Simulation summary

1. L12 TiPt3 in Pm-3m: DFT-PBE crystal density 17.09 g/cm3, cohesion energy 6.33 eV/atom, DOS(E_F) 0.28 per eV per atom
2. KFe3S6 (potassium iron sulfide) in I4/mcm: DFT-r2SCAN cell volume per atom 26 Å³ per atom
3. Cu2As2O7 in C2/m: DFT-r2SCAN cell volume per atom 12 Å³ per atom; vs experiment: Cu2As2O7 (C2/c): volume = 12.40 Å³/atom (293 K, diffraction)
4. NaVCl3 (sodium vanadium chloride) in Pnma: r²SCAN+U net magnetic moment μ 0.0 μB per atom
5. Li3AsF6 in P-1: DFT-r2SCAN cell volume per atom 11 Å³ per atom
6. CoAuSe2Br4 in Cc: DFT-HSE06 calculated bandgap energy 1.6 eV
7. BaFeO3 (barium iron oxide) in Pnnm: r²SCAN+U crystal density 5.94 g/cm3; vs experiment: BaFeO3 (perovskite type): density = 6.303 g/cm³ (X-ray cell volume)
8. LiV2O4 (lithium vanadium oxide) in P21212: r²SCAN+U E_f -2.4 eV/atom
9. filled skutterudite BaFe4P12: DFT-PBE cell volume per atom 14 Å³ per atom
10. BaTiSeS2 in C2221: DFT-HSE06 E_f -1.8 eV/atom
11. LuMn2O5 in Pbam: PBEsol+DMFT at 600 K, paramagnetic maximum DMFT instantaneous local moment √⟨m_z²⟩ 3.96 Bohr magnetons, largest PM-state long-lived site magnetic moment along one axis calculated with DMFT 3.9 Bohr magnetons, paramagnetic DFT+DMFT gap 1.9 eV
12. LiCaSb (lithium calcium antimonide) in Pnma: r²SCAN+rVV10 crystal density 3.86 g/cm3, energy relative to competing phases -89 meV per atom, cohesion energy 3.32 eV/atom
13. SrY2Al2O7 (strontium yttrium aluminum oxide) in I4/mmm: DFT-r2SCAN G-modulus 119.1 GPa, E-modulus 295 GPa
14. AsTeCl in P3m1: r²SCAN+rVV10 crystal density 4.93 g/cm3, cohesion energy 2.70 eV/atom
15. Bi2Br3F3 in P1, without spin polarization: DFT-PBE crystal density 5.63 g/cm3, cohesion energy 3.13 eV/atom
16. ScAl3C3 in P63/mmc: r²SCAN+rVV10 net magnetic moment μ 0.0 μB per atom